{"compound": "ZrTiVTe₆", "space_group": "Cm", "method": "LDA", "remark": "not the ground state", "electronic density of states near the Fermi level (within about 0.2 eV) [states/eV per atom]": 0.674, "spin polarisation in the vicinity of the Fermi level [%]": 55.14, "largest local magnetic moment (spin contribution) [μB]": 1.786}
{"compound": "MnNi₅Ga₄", "space_group": "P4/mmm", "system": "5 GPa", "method": "r²SCAN", "electronic density of states near the Fermi level (within about 0.2 eV) [states/eV per atom]": 0.481, "spin polarisation in the vicinity of the Fermi level [%]": -15.87, "largest local magnetic moment (spin contribution) [μB]": 3.793}
{"compound": "YRh₂GaPb", "space_group": "P4/nmm", "method": "HSE06", "remark": "doubtful: it relaxed to a cell whose proportions differ from the given one's by over 8%", "electronic density of states near the Fermi level (within about 0.2 eV) [states/eV per atom]": 0.545}
{"compound": "ScPt₅Sb", "space_group": "P4/mmm", "method": "LAK", "electronic density of states near the Fermi level (within about 0.2 eV) [states/eV per atom]": 0.161}
{"compound": "ordered Ta₀.₅Nb₀.₅C", "space_group": "P3̄m1", "system": "12 GPa", "method": "r²SCAN", "remark": "doubtful", "electronic density of states near the Fermi level (within about 0.2 eV) [states/eV per atom]": 0.445}
{"compound": "MnIrO4", "space_group": "P2/m", "system": "-2% biaxial strain in the (100) plane", "method": "LDA", "electronic density of states near the Fermi level (within about 0.2 eV) [states/eV per atom]": 0.533, "spin polarisation in the vicinity of the Fermi level [%]": 39.04, "largest local magnetic moment (spin contribution) [μB]": 2.599}
{"compound": "ZrNi₇", "space_group": "P6̄m2", "system": "at the lattice parameters of NbNi₇", "method": "PBEsol", "electronic density of states near the Fermi level (within about 0.2 eV) [states/eV per atom]": 1.519, "spin polarisation in the vicinity of the Fermi level [%]": -39.39, "shear modulus (VRH average) [GPa]": 76.70, "E_Hill [GPa]": 207.6, "elastic stiffness constant C11 [GPa]": 339.0, "elastic stiffness constant C12 [GPa]": 194.8}
{"compound": "ordered In₀.₅GaAl₀.₅PN", "space_group": "P2", "system": "uniaxial strain ∥ [010]: +2%", "method": "PBEsol", "electronic density of states near the Fermi level (within about 0.2 eV) [states/eV per atom]": 0.101, "strain energy [meV atom⁻¹]": 1.791, "σ_uniaxial (tensile > 0) [GPa]": 1.780}
{"compound": "Fe₃Ir", "space_group": "P4/mmm", "system": "(001) in-plane biaxial strain of +2.4%", "method": "r²SCAN", "electronic density of states near the Fermi level (within about 0.2 eV) [states/eV per atom]": 0.430, "average band velocity magnitude at EF [10⁵ m/s]": 4.335, "spin polarisation in the vicinity of the Fermi level [%]": -33.98, "largest local magnetic moment (spin contribution) [μB]": 3.171}
{"compound": "PbSiGe₂", "space_group": "Pmm2", "method": "r²SCAN", "electronic density of states near the Fermi level (within about 0.2 eV) [states/eV per atom]": 0.068, "shear modulus (VRH average) [GPa]": 35.66, "E_Hill [GPa]": 88.52, "Hill-averaged Poisson ratio": 0.241, "polycrystalline longitudinal sound velocity [km s⁻¹]": 4.161, "polycrystalline transverse sound velocity [km s⁻¹]": 2.430}
{"compound": "MnFe5Ga4", "space_group": "P4/mmm", "method": "PBEsol", "electronic density of states near the Fermi level (within about 0.2 eV) [states/eV per atom]": 1.154, "spin polarisation in the vicinity of the Fermi level [%]": -20.36, "largest local magnetic moment (spin contribution) [μB]": 2.008}
{"compound": "Fe₅Ir", "space_group": "Cmmm", "method": "N12", "electronic density of states near the Fermi level (within about 0.2 eV) [states/eV per atom]": 0.941, "spin polarisation in the vicinity of the Fermi level [%]": 17.05, "largest local magnetic moment (spin contribution) [μB]": 2.495}
{"compound": "Hf₃NbCN₂", "space_group": "Imm2", "method": "rSCAN", "electronic density of states near the Fermi level (within about 0.2 eV) [states/eV per atom]": 0.408}
{"compound": "TiAgAl", "space_group": "P6₃/mmc", "method": "PBEsol", "electronic density of states near the Fermi level (within about 0.2 eV) [states/eV per atom]": 0.936, "shear modulus (VRH average) [GPa]": 59.73, "E_Hill [GPa]": 154.2, "elastic stiffness constant C11 [GPa]": 228.9, "elastic stiffness constant C12 [GPa]": 91.52, "elastic stiffness constant C13 [GPa]": 74.62}
{"compound": "WNi", "space_group": "Pmma", "method": "HSE06", "electronic density of states near the Fermi level (within about 0.2 eV) [states/eV per atom]": 0.564, "average band velocity magnitude at EF [10⁵ m/s]": 4.652}
{"compound": "MnCo₃Fe₂Ni₂", "space_group": "P4̄m2", "system": "at the lattice parameters of MnCo₃Pt₂Ni₂", "method": "vdW-DF-cx", "electronic density of states near the Fermi level (within about 0.2 eV) [states/eV per atom]": 1.097, "spin polarisation in the vicinity of the Fermi level [%]": -51.68, "largest local magnetic moment (spin contribution) [μB]": 3.274}
{"compound": "Ir₃Pt", "space_group": "I4/mmm", "method": "r²SCAN", "electronic density of states near the Fermi level (within about 0.2 eV) [states/eV per atom]": 1.136}
{"compound": "ScNbMnFe", "space_group": "P4₂/mmc", "system": "under biaxial strain of +4.5% in the (001) plane, other dimensions fixed", "method": "LDA (VWN)", "electronic density of states near the Fermi level (within about 0.2 eV) [states/eV per atom]": 1.050, "spin polarisation in the vicinity of the Fermi level [%]": -44.49, "largest local magnetic moment (spin contribution) [μB]": 0.489}
{"compound": "GeSiC", "space_group": "I4̄m2", "system": "(001) in-plane biaxial strain of -1.5%", "method": "HSE06", "electronic density of states near the Fermi level (within about 0.2 eV) [states/eV per atom]": 0.099}
{"compound": "Sc5IrIn4", "space_group": "P4/mmm", "system": "-1% biaxial strain in the (001) plane", "method": "r²SCAN", "electronic density of states near the Fermi level (within about 0.2 eV) [states/eV per atom]": 0.794, "strain energy [meV atom⁻¹]": 0.467, "⟨σ∥⟩ (tension positive) [GPa]": -0.402}
{"compound": "rock-salt hafnium nitride", "space_group": "Fm3̄m", "expt.": "shear modulus 141 GPa (isotropic average), Young's modulus 420 GPa (ceramic, 298 K, stoichiometric, porosity unknown), C11 679 GPa (295 K, neutron scattering), C12 119 GPa (295 K, neutron scattering)", "method": "PBEsol", "electronic density of states near the Fermi level (within about 0.2 eV) [states/eV per atom]": 0.297, "average band velocity magnitude at EF [10⁵ m/s]": 11.08, "shear modulus (VRH average) [GPa]": 172.6, "E_Hill [GPa]": 433.0, "elastic stiffness constant C11 [GPa]": 656.1, "elastic stiffness constant C12 [GPa]": 112.3}
{"compound": "LaYLiAl", "space_group": "P4mm", "method": "HSE06", "electronic density of states near the Fermi level (within about 0.2 eV) [states/eV per atom]": 0.397, "average band velocity magnitude at EF [10⁵ m/s]": 3.745}
{"compound": "VMo₄Sn", "space_group": "Cmmm", "system": "3 GPa", "method": "PBEsol", "electronic density of states near the Fermi level (within about 0.2 eV) [states/eV per atom]": 0.994}
{"compound": "NbW₂S₆", "space_group": "Cm", "method": "BEEF-vdW", "electronic density of states near the Fermi level (within about 0.2 eV) [states/eV per atom]": 0.333}